rhombohedral chromium silicon tritelluride (space group R3̄) by r²SCAN => maximum atom-resolved spin moment 3.270 μ_B; vs experiment: ordered moment 2.86 μB (layered rhombohedral, single crystal, for Cr, 2 K, dc magnetization)
corundum-type diindium trioxide (space group R3̄c) by r²SCAN (remark: doubtful: it includes the strain energy of another functional's geometry) => heat of formation -1.8 eV atom⁻¹; vs experiment: formation enthalpy -925.92 kJ/mol, or -1.9193 eV/atom (α, 298 K)
B2 MgAu (space group Pm-3m), neutral Au-on-Mg antisite, 32-atom cell by PW91 => average DOS within approximately ±0.4 eV of the Fermi level 0.298 states/eV per atom
tetragonal SrEuGe₄ (space group I4̄m2) by PET-OMat-S (machine-learned potential) => isotropic shear modulus μ (Hill approximation) 10.34 GPa, Young's modulus (Voigt–Reuss–Hill average) 28.74 GPa, C11 49.42 GPa, C12 40.79 GPa, C13 36.21 GPa, C33 70.34 GPa